We ran DFT (r2SCAN) on La5Zn2Ga (I4/mcm) and found that its cell volume per atom is 29.7 A^3/atom. We ran DFT (r2SCAN) on ThCr2Si2-type SmCo2Si2 and found that its 5d orbital population per Sm atom (occupied states) is 2.4, its samarium 5d band centre (filled states only, Fermi level at zero) is -3.01 eV, its 3d orbital population per Co atom (occupied states) is 8.0, its cobalt 3d band centre (filled states only, Fermi level at zero) is -2.15 eV, its 3p orbital population per Si atom (occupied states) is 2.9 and its silicon 3p band centre (filled states only, Fermi level at zero) is -3.62 eV. We ran DFT (r2SCAN) on La2Ni3ZnAs4 (P-4m2) and found that its real part of the dielectric constant at a wavelength of 633 nm is 5.3 and its Im(ε) at 633 nm is 18. We ran r²SCAN+U on CrPO4·H2O (C2/c) and found that its average volume of chromium atoms by Bader partitioning is 7.8 Å3, its average volume of hydrogen atoms by Bader partitioning is 1.3 Å3, its average volume of phosphorus atoms by Bader partitioning is 2.7 Å3 and its average volume of oxygen atoms by Bader partitioning is 14.0 Å3. When EuGdSe2 (R-3m) is calculated with r²SCAN+rVV10, the heat of formation is -2.21 eV/atom. When Rb3Sr2PaO6 (C2/m) is calculated with r²SCAN with spin–orbit coupling, the spin splitting of the valence band is 0.00 meV, the linear-in-k valence-band spin-splitting parameter is 0.00 eV Å, the conduction band spin-splitting energy is 0.00 meV and the spin-splitting coefficient α for conduction electrons is 0.00 eV Å. When Ag4Au2Sn (C2/m) is calculated with DFT (r2SCAN), the ρλ figure of merit along the worst transport axis is 22.5 ×10⁻¹⁶ Ω m². We ran DFT (r2SCAN) on Nd2V2O4(SeO3)4·H2O (C2/c) and found that its cell volume per atom is 13.3 A^3/atom. In the lab, it shows a volume of 13.22 Å³/atom (293 K, diffraction). When Th2ScB6C3 (P6/mmm) is calculated with DFT (r2SCAN), the N(EF) is 0.23 per eV per atom. When Ca3YMg4 (P4/mmm) is calculated with DFT (r2SCAN), the 4d orbital population per Y atom (occupied states) is 2.6 and the yttrium 4d band centre (filled states only, Fermi level at zero) is -1.06 eV. We ran DFT (r2SCAN) on GdPtSbO6 (P312) and found that its hole eff. mass (ab plane) is 3.4 m_0 and its hole effective mass along c is 2.3 m_0. We ran r²SCAN+U shifted to the HSE06 gap on Ca2MnTiO6 (P21/c) and found that its photon energy at which the direct absorption coefficient reaches 1 μm⁻¹ is 3.23 eV, its theoretical optical absorption onset relative to Eg is 0.08 eV, its photon energy at which the direct absorption coefficient reaches 10 μm⁻¹ is 3.46 eV, its α at 589 nm (direct transitions only) is 0.00 per μm and its limiting efficiency of a 0.5-micrometre-thick solar cell based on the direct absorption spectrum is 2.6 %. We ran DFT (r2SCAN) on Y2MnAl3 (P63/mmc) and found that its optical reflectivity R at 450 nm is 52 %, its optical reflectivity R at 550 nm is 55 %, its optical reflectivity R at 633 nm is 55 % and its optical reflectivity R at 650 nm is 55 %. We ran DFT (r2SCAN) on VRhAl2 (P4/mmm) and found that its cell volume per atom is 14.0 A^3/atom. We ran DFT (r2SCAN) on Y4CuIn (P21/m) and found that its mean Bader charge on yttrium atoms is 1.22 e, its mean Bader charge on copper atoms is -2.44 e and its mean Bader charge on indium atoms is -2.43 e. When Fr5AuPoO2 (P4/mmm) is calculated with r²SCAN+rVV10, the effective mass of electrons is 0.42 m_0. When Ni5GeP2 (Immm) is calculated with DFT (r2SCAN), the modulus of rigidity is 57.2 GPa, the Young's modulus E is 155 GPa, the negative ratio of transverse to axial strain is 0.36, the D_calc is 7.52 g/cc, the bulk modulus under hydrostatic loading is 179 GPa and the Ranganathan–Ostoja-Starzewski anisotropy index is 0.37. When recoil-free γ-ray resonance absorption by tin-119 in SrRhPdSnSb (P4/nmm) is calculated with DFT (r2SCAN), the Sn Mössbauer isomer shift with respect to CaSnO3 or SnO2 is 1.84 mm/s, the ΔEQ(Sn) is 1.23 mm/s, the principal EFG component Vzz at the Sn site is -14.8 ×10²¹ V/m² and the η of the EFG at Sn is 0.00. When C11H8BrNO3 (P-1) is calculated with r²SCAN+rVV10, the hull distance is 356 meV atom⁻¹, the cohesive energy is 5.08 eV/atom and the D_calc is 1.84 g/cc. When Ca2Ni (C2/m) is calculated with r²SCAN+rVV10, the N(EF) is 0.58 per eV per atom. We ran DFT (r2SCAN) on CoNi9Pt2 (P4/mmm) and found that its local magnetic moment on Co is 2.10 μ_B and its local magnetic moment on Pt is 0.33 μ_B. When ordered Zr0.5Ti0.5Fe2 (P-3m1) is calculated with DFT (r2SCAN), the principal EFG component Vzz at the Zr site is 0.21 ×10²¹ V/m², the η of the EFG at Zr is 0.00, the magnitude of e²qQ/h at the Zr site is 0.914 MHz, the position of the highest-frequency peak in the zirconium NQR spectrum is 0.274 MHz, the principal EFG component Vzz at the Ti site is -0.57 ×10²¹ V/m² and the η of the EFG at Ti is 0.00. We ran r²SCAN+rVV10 shifted to the HSE06 gap on C14H13CuN5O2 (P-1) and found that its photon energy at which the direct absorption coefficient reaches 1 μm⁻¹ is 2.92 eV, its theoretical optical absorption onset relative to Eg is 0.16 eV, its photon energy at which the direct absorption coefficient reaches 10 μm⁻¹ is 3.77 eV, its α at 589 nm (direct transitions only) is 0.00 per μm and its limiting efficiency of a 0.5-micrometre-thick solar cell based on the direct absorption spectrum is 2.4 %. We ran DFT (r2SCAN) on SrAgZn2Al (Imm2) and found that its elastic constant C11 is 96.5 GPa, its elastic constant C12 is 23.8 GPa, its elastic constant C13 is 52.3 GPa, its elastic constant C22 is 99.4 GPa, its elastic constant C23 is 50.3 GPa and its elastic constant C33 is 84.0 GPa. When C12H22CdN4O14 (P-1) is calculated with r²SCAN+rVV10, the 2p orbital population per C atom (occupied states) is 2.4, the occupied C 2p band center relative to the valence band maximum is -5.24 eV, the 2p orbital population per O atom (occupied states) is 4.8 and the occupied O 2p band center relative to the valence band maximum is -3.43 eV. When RbLi2Be2H7 (Pnma) is calculated with DFT (r2SCAN), the hull distance is 0.0 meV atom⁻¹, the cohesive energy is 2.67 eV/atom and the D_calc is 1.54 g/cc. We ran r²SCAN+rVV10 on RuBrCl5 (C2/c) and found that its hole effective mass along c is 1.4 m_0, its b-axis hole effective mass is 3.4 m_0 and its hole effective mass along a* is 32 m_0. When LaY3Pt2 (Pmc21) is calculated with DFT (r2SCAN), the CIELAB lightness L* is 78, the CIELAB a* is -1, the b* (CIELAB color) is 13 and the chroma (C*ab) is 13. When YSbS (I4/mmm) is calculated with DFT (r2SCAN), the optical reflectivity R at 450 nm is 41 %, the optical reflectivity R at 550 nm is 35 %, the optical reflectivity R at 633 nm is 44 % and the optical reflectivity R at 650 nm is 48 %. We ran r²SCAN+U on Ca3Fe2Si4O14 (C2/c) and found that its modulus of rigidity is 42.9 GPa, its Young's modulus E is 113 GPa, its negative ratio of transverse to axial strain is 0.32, its D_calc is 3.48 g/cc, its bulk modulus under hydrostatic loading is 101 GPa and its Ranganathan–Ostoja-Starzewski anisotropy index is 2.4. We ran DFT (r2SCAN) on Sc2Mg3Ag4 (P-3m1) and found that its modulus of rigidity is 25.2 GPa, its Young's modulus E is 67.7 GPa, its negative ratio of transverse to axial strain is 0.34, its D_calc is 5.67 g/cc, its bulk modulus under hydrostatic loading is 72.4 GPa and its Ranganathan–Ostoja-Starzewski anisotropy index is 4.8. We ran DFT (r2SCAN) on Rh6BSb2 (C2/m) and found that its heat of formation is -0.35 eV/atom.